Computed values

Formula & Space group & System & Functional & Remark & Result & lab value \\
\hline
alpha-Ta2C & P-3m1 & -2% biaxial strain in the (0001) plane & PBE & doubtful & mean Fermi velocity 4.072 10⁵ m/s & - \\
PtMn3 intermetallic & Pm-3m, No. 221 & - & PBEsol & doubtful & mean Fermi velocity 3.506 10⁵ m/s & - \\
ZrN (zirconium mononitride) & P63/mmc, No. 194 & - & LDA & doubtful & mean Fermi velocity 4.821 10⁵ m/s & - \\
B2 RuTi & Pm-3m, No. 221 & - & LDA & doubtful & mean Fermi velocity 6.663 10⁵ m/s & - \\
Co2FeAl intermetallic & Fm-3m, No. 225 & uniaxial ε_[001] = +1.5%, ε_⊥ = 0 & vdW-DF-cx & - & mean Fermi velocity 5.976 10⁵ m/s; largest spin moment on one atom 2.793 μB & CoFe0.5Al0.5 (Pm-3m): ordered moment 2.68 μB (film, 10 nm, for Fe, 300 K, XMCD sum rules) \\
alpha-magnesium metal & - & at 6 GPa & LDA (VWN) & - & mean Fermi velocity 9.939 10⁵ m/s & - \\
Fe3Ag & Pm-3m & - & PBEsol & doubtful & mean Fermi velocity 2.970 10⁵ m/s & - \\
NbTaAsP & Imm2, No. 44 & (010)-plane biaxial strain: +1.5% & PBEsol & - & mean Fermi velocity 3.318 10⁵ m/s; energy relative to the unstrained cell 6.050 meV/atom; mean in-plane stress, positive in tension 4.007 GPa & - \\